DFT results

Calculations on Cs2ThBr4Cl2 [C2/m] with r2SCAN+rVV10 yield a mean atomic volume of 36.6 Å3/atom. With DFT-r2SCAN, we obtain for V₅P₂N [No. 55] a mean atomic volume of 11.4 Å3/atom. With DFT-r2SCAN, we obtain for TbMg2 [P63/mmc] a mean atomic volume of 26.0 Å3/atom. Experiment gives TbMg2 (P63/mmc) a volume of 26.26 Å³/atom (diffraction). Calculations on CrRuIrGa [No. 216] with DFT-r2SCAN yield a mean atomic volume of 13.5 Å3/atom. Calculations on K₂EuNb₆Cl₁₈ [No. 148] with DFT-r2SCAN yield a mean atomic volume of 24.5 Å3/atom. Calculations on Mg6Ga12Sn [R-3] with DFT-r2SCAN yield a mean atomic volume of 19.8 Å3/atom. With DFT-r2SCAN, we obtain for V₃Co₂₀B₆ [No. 225] a mean atomic volume of 9.6 Å3/atom. With DFT-r2SCAN, we obtain for GdReH9 [P63/mmc] a mean atomic volume of 7.8 Å3/atom. Calculations on Ti₂V₃Co [No. 166] with DFT-r2SCAN yield a mean atomic volume of 14.0 Å3/atom. Calculations on Cs₂AlF₆ [No. 225] with DFT-r2SCAN yield a mean atomic volume of 20.0 Å3/atom. Calculations on Tl2CeSnTe4 [P2/m] with r2SCAN+rVV10 yield a mean atomic volume of 34.6 Å3/atom. With r2SCAN+rVV10, we obtain for Ba₃IrCl₂ [No. 12] a mean atomic volume of 33.0 Å3/atom. With DFT-r2SCAN, we obtain for Ca₄Ni₃C₄N [No. 12] a mean atomic volume of 15.3 Å3/atom. With DFT-r2SCAN, we obtain for ScRhZn₂ [No. 139] a mean atomic volume of 15.2 Å3/atom. Calculations on K₂CeInCl₈ [No. 10] with r2SCAN+U yield a mean atomic volume of 31.9 Å3/atom. Calculations on orthorhombic acetic acid (C₂H₄O₂) with r2SCAN+rVV10 yield a mean atomic volume of 8.7 Å3/atom.